Calculated properties

Compound	Symmetry	Case	Method	PBEsol phonon thermal conductivity in the c direction at 300 K from the Boltzmann transport equation [W/m·K]	experiment
Ca2GeO4	Pnma	temperature: 300	DFT (PBEsol)	7.12	Ca2GeO4 (cunyite, Pnma): thermal conductivity 0.03 W/(cm K), or 3 W/(m K) (298 K, Cr4+-doped laser crystal)
chalcopyrite ZnSiAs2	I-42d	temperature: 300	DFT (PBEsol)	17.53	thermal conductivity 0.14 W/(cm K) (300 K)
orthorhombic ZnSiN2	Pna21	temperature: 300, grain: 20	DFT (PBEsol)	60.03	-
monoclinic Cu2TeSe3	Cc, No. 9	temperature: 300	DFT (PBEsol)	0.68	-
α-silicon nitride	-	temperature: 300	DFT (PBEsol)	142.81	thermal conductivity 59 W/(m K) (300 K)
rhombohedral Th3N4 (thorium(IV) nitride)	R-3m, No. 166	temperature: 300	DFT (PBEsol)	4.94	-
orthorhombic lanthanum lutetium oxide	-	temperature: 300	DFT (PBEsol)	2.15	-
chalcopyrite magnesium silicon arsenide	-	temperature: 300	DFT (PBEsol)	10.85	-
α-W2La2O9	-	temperature: 300	DFT (PBEsol)	1.89	-
HfSnO4	Cmmm	temperature: 300	DFT (PBEsol)	40.95	-
chalcopyrite CuAlS2	I-42d	temperature: 300, grain: 20	DFT (PBEsol)	8.35	-
monoclinic Sr3P14	P21/c, No. 14	temperature: 300	DFT (PBEsol)	0.79	-
chalcopyrite SnBeAs2	-	temperature: 300	DFT (PBEsol)	20.58	-
cotunnite hafnium oxide	Pnma, No. 62	temperature: 300	DFT (PBEsol)	6.57	HfO2 (monoclinic, P21/c): thermal conductivity 1.14 W/(m K)
Ga2SiO5	P-1	temperature: 300, grain: 20	DFT (PBEsol)	7.69	-
tetragonal SnHgRb2Te4	I-42m, No. 121	temperature: 300	DFT (PBEsol)	0.83	-
cadmium silicon phosphide chalcopyrite	-	temperature: 300, grain: 20	DFT (PBEsol)	11.15	thermal conductivity 13.6 W/(m K) (295 K)
tetragonal In5CuSe4S4	P-42m, No. 111	temperature: 300	DFT (PBEsol)	2.88	-
rhombohedral AlGaSb2	R3m, No. 160	temperature: 300	DFT (PBEsol)	29.62	-
orthorhombic Sn7TiO16	Immm, No. 71	temperature: 300	DFT (PBEsol)	20.62	-
monoclinic Zn2Hg2TeS3	C2, No. 5	temperature: 300	DFT (PBEsol)	1.17	-
trigonal Mg4Bi2O9	P-3c1, No. 165	temperature: 300, grain: 20	DFT (PBEsol)	8.43	-
wurtzite cadmium sulfide	-	temperature: 300	DFT (PBEsol)	13.52	thermal conductivity 16 W/(m K) (greenockite, along c)
Sc3InS6	R3	temperature: 300	DFT (PBEsol)	2.90	-